With r²SCAN, we obtain for huntite-type YAl$_3$(BO$_3$)$_4$ an average static dielectric constant of 10.0, a mean energy ⟨ħω⟩ of the polar phonon modes of 74 meV and an average phonon energy of 73 meV. As measured, it has a static permittivity of 11.7 (in the basal plane, 295 K, parallel-plate capacitor).
Calculations on scheelite-type LiBiF$_4$ with r²SCAN yield an average static dielectric constant of 16.0, a mean energy ⟨ħω⟩ of the polar phonon modes of 52 meV and an average phonon energy of 31 meV.
With r²SCAN, we obtain for 2H-YCuO2 [P63/mmc] an average static dielectric constant of 10.2, a mean energy ⟨ħω⟩ of the polar phonon modes of 55 meV and an average phonon energy of 38 meV.
With r²SCAN, we obtain for In7AlAs8 [F-43m] an average static dielectric constant of 14.7, a mean energy ⟨ħω⟩ of the polar phonon modes of 30 meV and an average phonon energy of 20 meV.
With r²SCAN, we obtain for Al$_2$BiSb [I-42d] an average static dielectric constant of 13.4, a mean energy ⟨ħω⟩ of the polar phonon modes of 37 meV and an average phonon energy of 23 meV.
With r²SCAN, we obtain for Sc$_2$WO$_6$ [P4$_2$/mnm] an average static dielectric constant of 29.7, a mean energy ⟨ħω⟩ of the polar phonon modes of 87 meV and an average phonon energy of 48 meV.
With r²SCAN, we obtain for sphalerite ZnTe an average static dielectric constant of 10.4, a mean energy ⟨ħω⟩ of the polar phonon modes of 26 meV and an average phonon energy of 16 meV. Measurements on it find a static permittivity of 10.4 (zincblende).
With r²SCAN, we obtain for Sr$_2$SnS$_4$ [Ama2] an average static dielectric constant of 10.8, a mean energy ⟨ħω⟩ of the polar phonon modes of 28 meV and an average phonon energy of 22 meV.